{"compound": "triclinic YLa3Si4O13", "space_group": "P-1", "system": "neutral vacant Si site, Si-rich", "method": "r2SCAN meta-GGA", "energy of formation [eV]": 1.43}
{"compound": "tetragonal HfMnMgO4", "space_group": "P4122", "system": "neutral vacant O site", "method": "r²SCAN+U", "net magnetic moment of the vacancy supercell relative to the pristine supercell [Bohr magnetons]": 0.00}
{"compound": "tetragonal Hf3GeO8", "space_group": "I-42m", "method": "r2SCAN meta-GGA", "electronic contribution to the dielectric constant": 4.53, "minimum optical phonon frequency at q = 0 [cm^-1]": 92, "maximum zone-center phonon frequency with LO-TO splitting [cm^-1]": 788}
{"compound": "SrCaS2", "space_group": "R-3m", "method": "the study of doping limits (r²SCAN, against HSE06's band edges)", "p-type pinning level E_pin − E_VBM [eV]": -0.39, "CBM energy minus n-type Fermi-level pinning energy [eV]": -1.25}
{"compound": "cubic Ag3Ba4Si20", "space_group": "P-43n", "system": "(211) surface", "method": "r2SCAN meta-GGA", "specific surface energy [J m⁻²]": 0.89}
{"compound": "monoclinic La9O20", "space_group": "Cm", "method": "r2SCAN meta-GGA", "surface energy weighted by Wulff facet area fractions [J m⁻²]": 0.39, "fraction of the Wulff shape covered by the predominant {hkl} family [%]": 68, "equilibrium morphology flatness": 3.53, "elongation of the Wulff shape": 1.32, "Wulff crystal sphericity": 0.64, "5 nm particle formation energy [eV/atom]": -2.809}
{"compound": "monoclinic Ti2HfN3", "space_group": "C2/c", "system": "(101) surface", "method": "r2SCAN meta-GGA", "specific surface energy [J m⁻²]": 1.52}
{"compound": "trigonal W3HfMg6Li2O18", "space_group": "P3", "method": "r²SCAN+U", "V/N [Å³ per atom]": 10.6}
{"compound": "tetragonal CsGe4BSe10", "space_group": "I-4", "method": "r²SCAN+rVV10", "density ρ [g/cm3]": 3.65, "decomposition energy (negative if stable) [meV per atom]": 29, "E_coh per atom [eV/atom]": 3.56}
{"compound": "tetragonal Al2PtFe2", "space_group": "I4/mmm", "method": "r2SCAN meta-GGA", "remark": "the magnetic order is undecided", "magnetic moment per atom [μ_B/atom]": 0.93}
{"compound": "tetragonal ZnNa2GeTe4", "space_group": "I-4", "method": "r2SCAN meta-GGA", "density ρ [g/cm3]": 4.29, "decomposition energy (negative if stable) [meV per atom]": 40, "E_coh per atom [eV/atom]": 2.67}
{"compound": "monoclinic Cu16AgLa7O32", "space_group": "P2", "method": "r²SCAN+U", "enthalpy of formation [eV/atom]": -1.69}
{"compound": "orthorhombic Ga2BaTe4", "space_group": "Fddd", "method": "r²SCAN+rVV10", "magnetic moment per atom [μ_B/atom]": 0.00}
{"compound": "delafossite RhCuO2", "space_group": "R-3m", "method": "r2SCAN meta-GGA", "density ρ [g/cm3]": 7.04, "decomposition energy (negative if stable) [meV per atom]": -36, "E_coh per atom [eV/atom]": 4.56}
{"compound": "monoclinic Be4MgTeSe4", "space_group": "Cc", "system": "N substitutional on Se", "method": "r²SCAN+rVV10, against HSE06's band edges", "N acceptor binding energy measured from the VBM [eV]": 0.54, "distance of the deepest charge transition level from the closer band edge [eV]": 0.54}
{"compound": "PbSb2O6-type MnSb2O6", "method": "r²SCANh", "magnetic moment per atom [μ_B/atom]": 0.00, "expt.": "saturation moment per atom = 0.5444 μB (powder, in a saturating field, 2.4 K, pulsed-field magnetisation up to 25 T)"}